Calculated properties

Mg5Zr3 (space group I4/mmm) by HSE06 (remark: doubtful: it includes the strain energy of another functional's geometry) → ΔEf 0.1 eV per atom
PdSn4 (space group Ccce) by MACE-MPA-0 (machine-learned potential) → ΔEf -0.2 eV per atom [measured: formation enthalpy -135 kJ/mol, or -0.2798 eV/atom]
Zr3Pt3Ge2C (space group I-4m2) by rev-vdW-DF2 → ΔEf -0.5 eV per atom
TiGeTe (space group P4/nmm) by MS-PBEl → ΔEf -0.6 eV per atom
half-Heusler TaCoSn by HSE06 → ΔEf -0.2 eV per atom
YPt2Zn (space group I4/mmm) by PBEsol → ΔEf -0.8 eV per atom
In2Ga3AlAs6 (space group Pmm2) by PET-MAD-S 1.6 (machine-learned potential) → ΔEf -0.4 eV per atom
Mg2Y6Ga3Si (space group I4mm) by r2SCAN → ΔEf -0.5 eV per atom
Hf3Zn2In (space group P4/mmm) by PET-OMat-S (machine-learned potential) → ΔEf -0.2 eV per atom
ZnSiSbAs (space group I212121) by PBEsol → ΔEf 0.0 eV per atom
Mg5CdTe6 (space group P31m) by optPBE-vdW → ΔEf -0.9 eV per atom
Sn2Pb2STe2Se (space group Pm) by LDA → ΔEf -0.4 eV per atom
NiRu2 (space group P-3m1) by SevenNet-l3i5 (machine-learned potential) → ΔEf 0.2 eV per atom
TaRuCu (space group I4mm) by PET-MAD-S 1.6 (machine-learned potential) → ΔEf -0.2 eV per atom
Ag3SeF2 (space group Immm) by r2SCAN+SOC → ΔEf -0.8 eV per atom
RuPt2Zn (space group I-4m2) by MS2 → ΔEf -0.1 eV per atom